Computed values

LDA predicts that ordered chalcopyrite zinc tin phosphide (uniaxially strained by -1.5% along [110]) has a calculated Eg of 0.60 eV. Experiment gives unstrained ZnSnP2 (chalcopyrite, I-42d) a band gap of 1.45 eV.

r2SCAN+SOC predicts that Pt₁₀RhIr [No. 139] (pressure: 4.5 GPa) has a calculated Eg of 0.00 eV.

WC gives Al₂GaN₃ [No. 44] (pressure: 10 GPa) a calculated Eg of 3.25 eV. Experiment gives Al2GaN3 (alloy, P63mc) a band gap of 4.87 eV (film, optical transmittance and reflectance).

SOGGA gives NbTaNa₂O₆ [No. 44] a calculated Eg of 2.16 eV.

HSE06+D3(BJ) gives YInSe3 [Cm] a calculated Eg of 1.62 eV.

HSE06 gives ordered Mg₀.₅Zn₀.₅O [No. 65] a calculated Eg of 3.77 eV. In the lab, Mg0.5Zn0.5O (alloy, P63mc) shows a band gap of 4.5 eV (film).

HSE06 predicts that MoNbSi [No. 46] has a calculated Eg of 0.00 eV.

mTASK predicts that Ag₃PO₄ (silver phosphate) [No. 164] (uniaxially strained by -0.5% along [112̄0]) has a calculated Eg of 1.24 eV.

GW (G0W0 from r2SCAN) predicts that Ca₄Cd₂SbAsBi₂ [No. 8] has a calculated Eg of 0.98 eV.

DD-r2SCANH gives RhAlLi₂O₄ [No. 10] a calculated Eg of 4.49 eV.

HSE06 gives Cs2InBiIBr5 [P1] a calculated Eg of 1.15 eV.

r2SCAN+D4 predicts that C₄F₁₂P₂ [No. 2] (pressure: 0.5 GPa) has a calculated Eg of 4.26 eV.

HSE06 predicts that Ca₄As₂BrI [No. 166] (+3% [112̄0]/[11̄00] shear strain) has a calculated Eg of 2.15 eV.

PBEsol predicts that ZnSn₂PbTe₄ [No. 12] has a calculated Eg of 0.00 eV.

HSE06 gives Ca4Po3Te [Pm-3m] (+3.6% biaxial strain in the (001) plane) a calculated Eg of 2.29 eV.

PBEsol+DMFT gives OsPdAs [F-43m] a calculated Eg of 0.00 eV.